DFT results

Compound  Space group  Functional  Remark  Result  measured
Ce2Cl3N  Ibam  r2SCAN+U shifted to the HSE06 gap  -  n_a(589 nm) 1.98; refractive index n along [010] at λ = 589 nm 1.98; c-axis refractive index at 589 nm 2.02  -
Br6MnRb2  Fm-3m  HSE06  -  computed minimum vertical gap between the valence and conduction bands 1.14 eV  -
AgCdCsTe2  I-4m2  r2SCAN+rVV10 shifted to the HSE06 gap  -  static refractive index n(0) 2.57; high-frequency dielectric constant 6.63; n(589 nm) 2.90; double refraction at long wavelengths 0.006; birefringence at 589 nm 0.080; direct absorption onset at α = 1 μm⁻¹ 1.97 eV  -
C12H18F4O6  P21212  r2SCAN+rVV10  -  effective mass of holes in the c direction 9.2 mₑ; effective mass of holes in the a direction 22 mₑ; hole effective mass along the b axis 30 mₑ  -
AlCaIr2La  Imm2  r2SCAN  metallic, and in good metals electrons carry most of the heat  B/G ratio 2.56; longitudinal sound velocity v_L 4.10 km/s; shear-wave speed c_s 2.08 km/s; Debye sound velocity v_D 2.33 km/s; Debye temperature (Θ_D) 250 K; κ_ph,min 0.60 W/mK  -
Sc2ZrTiP4  P2/m  r2SCAN  -  elastic stiffness C11 218 GPa; elastic stiffness C12 60.1 GPa; elastic stiffness C13 82.0 GPa; elastic stiffness C22 220 GPa; elastic stiffness C23 82.5 GPa; elastic stiffness C33 198 GPa  -
PtSe2  Pnma  r2SCAN  -  cell volume per atom 21.6 Å³ per atom  PtSe2 (P-3m1): volume 20.18 Å³/atom (diffraction)
AsBi2La6Se3  C2/m  r2SCAN+rVV10  -  ΔE_f -1.87 eV atom⁻¹  -
AuSnNb2S4  P-3m1  r2SCAN  -  plasma energy ħω_p 3.39 eV; root-mean-square Fermi velocity 6.24 ×10⁵ m/s; bulk resistivity × electron mean free path 32.1 ×10⁻¹⁶ Ω m²; lowest plasma frequency ω_p 1.64 eV; maximum plasma frequency 3.99 eV; best-axis ρλ 24.2 ×10⁻¹⁶ Ω m²  -
ordered K1.5Li0.5CrO4  P-3m1  r2SCAN  -  energy offset between the first and second valence bands 0.00 eV  -
Br5CsTl4  Immm  r2SCAN+rVV10  -  energy offset between the first and second valence bands 0.22 eV  -
AgBaF5  P-1  r2SCAN  -  compression modulus 37 GPa  -
SrBi2O(BO3)2  P63/m  r2SCAN+rVV10  -  mean Sr Bader volume 15.7 Å³; mean Bi Bader volume 18.0 Å³; mean B Bader volume 1.6 Å³; mean O Bader volume 14.1 Å³  -
AsNiTi2  P2_1/m  r2SCAN  -  L* 76; CIELAB a* (+ red, − green) 0.00; b* value -1; C* value in CIELAB color space 1  -
O5Sc2Ti  Pnma  r2SCAN  -  m_e* 2.60 mₑ  -
GaNTa2  P6_3/mmc  r2SCAN  -  Ta 5d contribution to N(E_F) in states per eV per Ta atom 0.47; Ga 4s contribution to N(E_F) in states per eV per Ga atom 0.042; Ga 4p contribution to N(E_F) in states per eV per Ga atom 0.064; N 2p contribution to N(E_F) in states per eV per N atom 0.086  -